Computed values

SG4 predicts that rhombohedral Mg2In3GaO8 (R-3m, no. 166) has a calculated widest band gap in the vicinity of the Fermi level of 1.966 eV and a calculated HOMO-LUMO energy gap ΔE_HL of 1.966 eV.
HSE06 gives the point defect Nb_Ti (10-fold site) in rhombohedral Ti2PtNiSi2 (R3m, no. 160) (sublattice concentration 1/8) a calculated widest band gap in the vicinity of the Fermi level of 1.122 eV and a calculated HOMO-LUMO energy gap ΔE_HL of 0.000 eV.
HSE12 predicts that Hg2Zn3Se3Te2 (Cm) has a calculated widest band gap in the vicinity of the Fermi level of 1.074 eV and a calculated HOMO-LUMO energy gap ΔE_HL of 1.074 eV.
HSE06 predicts that Sc2Se3 (C2/m) has a calculated widest band gap in the vicinity of the Fermi level of 1.423 eV and a calculated HOMO-LUMO energy gap ΔE_HL of 1.423 eV. Measurements on Sc2Se3 (Fddd) find a band gap of 2.13 eV.
HSE06 gives the point defect Se_P in a sheet of LiAlP2S6 (sublattice concentration 1/8) (remark: doubtful) a calculated widest band gap in the vicinity of the Fermi level of 1.427 eV.
HSE06 gives a neutral Na vacancy in Na2ThF6 (P321) (27-atom cell) a calculated widest band gap in the vicinity of the Fermi level of 8.816 eV, a calculated HOMO-LUMO energy gap ΔE_HL of 0.000 eV, a M_tot per cell of 1 μB and a maximum site-projected spin moment of 0.131 μB.
HSE06 gives the point defect F_Cl (site 1 of 2) in monoclinic RbICl6 (C2/m, no. 12) (sublattice concentration 1/24) (remark: doubtful: the cells may differ in a second way, such as a distortion that only some of them made, so their differences needn't come from the stated change) a calculated widest band gap in the vicinity of the Fermi level of 2.489 eV and a calculated HOMO-LUMO energy gap ΔE_HL of 2.489 eV.
DD-r2SCANH gives trigonal BaPbOsO6 (P312, no. 149) a calculated widest band gap in the vicinity of the Fermi level of 1.018 eV and a calculated HOMO-LUMO energy gap ΔE_HL of 1.018 eV.
HSE06 gives the point defect O_i^0 in orthorhombic Ba3Ti2PbO9 (Amm2, no. 38) (calculated in a cell of 30 atoms) a calculated widest band gap in the vicinity of the Fermi level of 2.198 eV and a calculated HOMO-LUMO energy gap ΔE_HL of 2.198 eV.
GAM gives hexagonal La3CuGeS7 (P63, no. 173) a calculated widest band gap in the vicinity of the Fermi level of 1.614 eV and a calculated HOMO-LUMO energy gap ΔE_HL of 1.614 eV. Measurements on it find a band gap of 2.57 eV (hexagonal, approximate).
HSE06 gives Cd substituting for Sn in ilmenite-type ZnSnO3 (R-3) (25% Cd) a calculated widest band gap in the vicinity of the Fermi level of 1.851 eV, a calculated HOMO-LUMO energy gap ΔE_HL of 0.973 eV, a M_tot per cell of 2 μB and a maximum site-projected spin moment of 0.339 μB. When undoped ZnSnO3 (R-3) is measured, the band gap is 3.7 eV (powder, optical absorption).
HSE06 gives orthorhombic CsNa2Bi (Pmmn, no. 59) a calculated widest band gap in the vicinity of the Fermi level of 0.481 eV and a calculated HOMO-LUMO energy gap ΔE_HL of 0.481 eV.
r²SCAN predicts that the point defect Ca_Mg (site 1 of 2) in rhombohedral CsMgH3 (R-3m, no. 166) (x_Ca = 16.7%) has a calculated widest band gap in the vicinity of the Fermi level of 2.954 eV and a calculated HOMO-LUMO energy gap ΔE_HL of 2.954 eV.
PBEsol gives the point defect Ga_Ta in LiNbO3-type LiTaO3 (x_Ga = 25%) a calculated widest band gap in the vicinity of the Fermi level of 3.811 eV and a calculated HOMO-LUMO energy gap ΔE_HL of 0.000 eV. Experimentally, undoped LiTaO3 (R3c) has a band gap of 4.71 eV (UV absorption edge).
HSE06 gives MgVO3 (Cmcm) (remark: doubtful) a calculated widest band gap in the vicinity of the Fermi level of 4.102 eV.
HSE06 gives the point defect In_Cd (site 2 of 2) in monoclinic MgCd2Hg2Te5 (Cm, no. 8) (sublattice concentration 1/6) a calculated widest band gap in the vicinity of the Fermi level of 0.928 eV and a calculated HOMO-LUMO energy gap ΔE_HL of 0.000 eV.